DFT results

| Crystal | Symmetry | Case | Theory | Result | experiment |
|---|---|---|---|---|---|
| cubic Rb$_{4}$TiSe$_{4}$ | P$\bar{4}$3m | - | LDA | formation energy -1.19 eV per atom | - |
| perovskite CsCdF3 | - | - | LDA | static dielectric constant 9.5 | - |
| InTe | P-6m2 | - | GW (G0W0 from PBEsol) | calculated smallest direct gap 0.649 eV | InTe (tetragonal TlSe-type, I4/mcm): band gap = 0.4 eV (77 K, scanning tunnelling spectroscopy) |
| GaAlAsSb | R3m | - | PBE | lowest optical phonon at the zone centre (negative if imaginary) 55.86 cm⁻¹ | - |
| cubic CuSe | Fm$\bar{3}$m | - | r2SCAN+D3(BJ) | density 7.275 g/cm³; mean distance to the nearest neighbour 2.534 Å; lattice constant a 5.067 Å; shortest distance from Cu to another atom 2.534 Å | CuSe (klockmannite, P63/mmc): density = 6.122 g/cm³ (298 K, X-ray density) |
| rhombohedral BaNi$_{3}$Mn$_{4}$O$_{12}$ | R$\bar{3}$ | - | PBE+U | formation energy -1.71 eV per atom | - |
| GeSi3 | C2 | - | PBE | volume 19.2 Å³ per atom | - |
| trigonal BiScO$_{3}$ | P3m1 | - | GW (G0W0 from PBE) | calculated smallest direct gap 1.729 eV | - |
| trigonal ordered Ga$_{0.5}$Sc$_{0.5}$N | P3m1 | lattice fixed to that of GaAlN$_{2}$ | PBEsol | lowest optical phonon at the zone centre (negative if imaginary) 113.3 cm⁻¹; mean electronic relative permittivity 6.389; long-wavelength refractive index (mean over directions) 2.528; birefringence (extraordinary less ordinary index) -0.024 | - |
| InGaPAs | R3m | +1.5% uniaxial strain along [0001], other dimensions held | PBE | calculated band gap 0.00 eV | - |
| orthorhombic K$_{4}$ZnSb$_{2}$ | C222$_{1}$ | - | r²SCAN | electron effective mass 0.22 electron masses | - |
| orthorhombic Sr$_{2}$TiSnO$_{6}$ | Amm2 | lattice fixed to that of Ba$_{2}$TiSnO$_{6}$ | PBE | hole mass (harmonic mean over directions) 1.287 m_e | - |